First-principles data

Mg2MnO3 (C2/m, No. 12), In(Mg), 1 in 8
functional: r²SCAN
remark: doubtful
total spin moment per cell: 0.005 μ_B
maximum site-projected spin moment: 4.231 μ_B

tungsten(IV) chloride (WCl4) (C2/m, No. 12)
functional: HSE06
calculated HOMO-LUMO energy gap ΔEHL: 1.097 eV

Y3Sc3In2N8 (R-3m, No. 166), O(N) (site 3 of 4), 1 in 24
functional: LDA
calculated maximum gap around the Fermi energy: 0.416 eV
calculated HOMO-LUMO energy gap ΔEHL: 0.000 eV

LaRhGa3 (100) surface (I4mm, No. 107), 6.4 Å film
functional: HSE06
density of electronic states g(E) within roughly 0.2 eV on either side of the Fermi level: 0.542 states/eV per atom

MgZnGaAl2 (I4mm, No. 107), In(Al), 1 in 10
functional: r²SCAN
density of electronic states g(E) within roughly 0.4 eV on either side of the Fermi level: 0.215 states/eV per atom

SrAu2In (R-3m, No. 166), Cd(In), 1 in 8
functional: HSE06
density of electronic states g(E) within roughly 0.4 eV on either side of the Fermi level: 0.387 states/eV per atom

Ni3Cu5 (Fmmm)
functional: EAM (force field)
volume: 11 Å^3/atom

TaCo2Al (Fm-3m), Sn substituting for Co, 1 in 16
functional: HSE06
density of electronic states g(E) within roughly 0.4 eV on either side of the Fermi level: 0.165 states/eV per atom
near-EF spin polarization: 42.05 %
total spin moment per cell: 17.15 μ_B
maximum site-projected spin moment: 1.487 μ_B

tricobalt boride (Co3B) (I-42m, No. 121)
functional: HISS
density of electronic states g(E) within roughly 0.4 eV on either side of the Fermi level: 0.157 states/eV per atom
near-EF spin polarization: 5.39 %
maximum site-projected spin moment: 1.955 μ_B
experiment: Co3B (Pnma): ordered moment = 1.116 μB (for Co, saturation magnetization)

La8Zn (110) surface (I4/mmm, No. 139), 22.6 Å film
functional: PBEsol
surface formation energy: 0.8 J/m²

HfPtSi (010) surface (P2_1/m, No. 11), 5.8 Å film
functional: r²SCAN
vacuum work function: 4.5 eV

Pd5Al2 (001) surface (C2/c, No. 15), 3.6 Å film
functional: AM05
vacuum work function: 4.3 eV

NbW2S5Te, neutral V(S) (site 4 of 5) in a sheet, 27-atom cell
functional: PBEsol
remark: doubtful
vacuum work function: 4.9 eV

zirconium orthogermanate (ZrGeO4) (I4_1/a, No. 88), B(Ge), 1 in 8
functional: TASK
total spin moment per cell: 1.002 μ_B
maximum site-projected spin moment: 0.201 μ_B

CaMg2V2O8 (R3m)
functional: PBEsol
remark: doubtful
direction-averaged hole mass mh (harmonic mean): 1.800 m0

Sr4O3F2 (110) surface (C2/m, No. 12), 10.2 Å film
functional: r²SCAN
EA: 1.2 eV

BaSr3SeTe3 (Amm2)
functional: PET-OMAD-S (machine-learned potential)
volume: 36 Å^3/atom

Ti3Ga2N (P4132)
functional: PET-MAD-S 1.6 (machine-learned potential)
ΔEf: -1.0 eV/atom

CaPtGa5 (P4/mmm), Al substituting for Ga (12-fold site), 1 in 20
functional: r²SCAN
substitution energy E_sub: 0.1 eV

L12 Fe3Pt (Pm-3m, No. 221), Mg(Pt), 1 in 8
functional: HSE06
total spin moment per cell: 76.99 μ_B
maximum site-projected spin moment: 3.255 μ_B

TiRhAs (Pnma, No. 62)
functional: r²SCAN
remark: doubtful: the average over energy may be far from the value at the Fermi level itself, and can even change the other way
density of electronic states g(E) within roughly 0.4 eV on either side of the Fermi level: 0.406 states/eV per atom

ScPd2Ga (Fm-3m), (110) surface, 15.6 Å film
functional: r²SCAN
calculated band gap: 0.0 eV

NaMgSO4F (C2/c, No. 15), neutral V(O) (site 1 of 2), 32-atom cell, from the pure elements
functional: HSE06
remark: doubtful: it includes the strain energy of another functional's geometry
energy of formation: 3.3 eV

platinum disulphide (PtS2), neutral Pt(S) in a sheet, 36-atom cell
functional: HSE06
remark: doubtful
EA: 4.2 eV

Sr2YS3 (P-3m1, No. 164), neutral Xe(i), 24-atom cell
functional: PBEsol
density of electronic states g(E) within roughly 0.4 eV on either side of the Fermi level: 0.241 states/eV per atom

CoCu2Pd6 (Immm, No. 71)
functional: MACE-MPA-0 (machine-learned potential)
volume: 14 Å^3/atom

ScZr7 (Immm), (100) surface, 7.8 Å film
functional: r²SCAN
density of electronic states g(E) within roughly 0.2 eV on either side of the Fermi level: 1.164 states/eV per atom

Sr2YAgSe4 (P2/m, No. 10)
functional: HSE06
density ρ: 5.231 g/cm^3
average nearest-neighbor distance ⟨dNN⟩: 2.944 Å
cell length a: 7.325 Å
b-axis lattice constant: 4.274 Å
c-axis length: 7.407 Å
β (conventional cell): 109.7 °

Li4TeSeO8 (P222_1, No. 17)
functional: GW (G0W0 from r2SCAN)
calculated band gap: 4.8 eV

La4CSe3 (110) surface (P2/c, No. 13), 10.7 Å film
functional: HSE06
calculated band gap: 0.0 eV

Ti3Al7 (P-1, No. 2), Sn(Al) (site 3 of 4), 1 in 21
functional: PBEsol
density of electronic states g(E) within roughly 0.4 eV on either side of the Fermi level: 0.488 states/eV per atom

Fe3Ni5 (R3m, No. 160)
functional: EAM (force field)
volume: 11 Å^3/atom